DFT results

At the PBE level, Cu on the Mg site (site 2 of 2) in Mg3Zn2O5 (space group R-3m, no. 166) (on 1 of 12 sublattice sites) shows a unit cell dimension a of 3.032 Å, a c of 37.10 Å, an average bond length at the dopant site (6 nearest neighbors) of 2.167 Å and a relative change in mean atomic volume of 0.088 %. According to PET-OMat-S+D3(BJ) (machine-learned potential), an atomically thin sheet of bismuth telluride (space group R-3m, no. 166) (3-layer slab) has a cleaving energy of 0.4 J m-2. At the vdW-DF-cx level, an atomically thin sheet of copper tungsten sulfide (space group P-42m, no. 111) (4-layer slab) shows an ionization potential of 5.8 eV. Measurements on BPS4 (I222) find a = 5.25, b = 5.6, c = 9.04 Å (diffraction, on the paper's own axes). At the rev-vdW-DF2 level, boron thiophosphate (space group I222, no. 23) (+2.4% biaxial strain in the (001) plane) shows a unit cell dimension a of 5.394 Å, a b of 5.733 Å and a c of 8.466 Å. According to PBEsol, a (010)-oriented InGaAlAs3 surface (space group Imm2, no. 44) (slab thickness = 8.2 Å) has a calculated minimum vertical band gap of 1.149 eV. When InAs (wurtzite, P63mc) is measured, the band gap is 0.48 eV (nanostructure, 10 K, polarized photocurrent spectroscopy). At the PBE0+D3(BJ) level, wurtzite InAs (space group P63mc) shows a calculated band gap of 1.1 eV. According to PBEsol, Zn on the Mg site in magnesium ferrite (space group Imma, no. 74) (on 1 of 4 sublattice sites) has a calculated energy gap between occupied and unoccupied states of 0.000 eV. According to PBEsol, a (11-20)-oriented LiNbO3-type lithium tantalate surface (slab thickness = 10.4 Å) has an ionization potential of 6.8 eV. According to MACE-MPA-0 (machine-learned potential), a neutral O interstitial in tetragonal LaC2 (space group I4/mmm) (24-atom cell, C-rich) has a formation energy E_f of -2.3 eV. According to PW91, a (010)-oriented W2Si3Ge surface (space group Amm2, no. 38) (slab thickness = 9.2 Å) has a work function φ of 4.4 eV. According to r2SCAN, a (010)-oriented Hg3Zn2SeTe4 surface (space group Cm, no. 8) (slab thickness = 9.0 Å) has a calculated minimum vertical band gap of 1.173 eV. As measured, bulk SiO2 (quartz, P3121) has a band gap of 9.0 eV (approximate). According to HSE06@PBE, the (110) face of orthorhombic tridymite (silica) (space group C2221, no. 20) (slab thickness = 13.2 Å) has a calculated band gap of 3.5 eV. According to r2SCAN, a (100)-oriented sodium iron arsenide surface (space group P4/nmm, no. 129) (slab thickness = 9.8 Å) (remark: doubtful: it includes the strain energy of another functional's geometry) has a γ_surf of 1.1 J m-2. At the PBEsol level, a sheet of MoSSe (space group P-3m1) (3 layers) shows a calculated minimum vertical band gap of 1.593 eV. Experimentally, SbPO5 (C2/c) has a = 6.791, b = 8.033, c = 7.046 Å (diffraction structure determination, on the paper's own axes). According to LDA, SbPO5 (space group C2/c, no. 15) has a unit cell dimension a of 6.704 Å, a b of 8.081 Å and a c of 7.007 Å. According to PBE, neutral antisite P on the Ga sublattice in In3GaP4 (space group Amm2, no. 38) (vs. pure elements, 32 atoms/cell) (remark: doubtful: it includes the strain energy of another functional's geometry) has a formation energy E_f of 2.4 eV.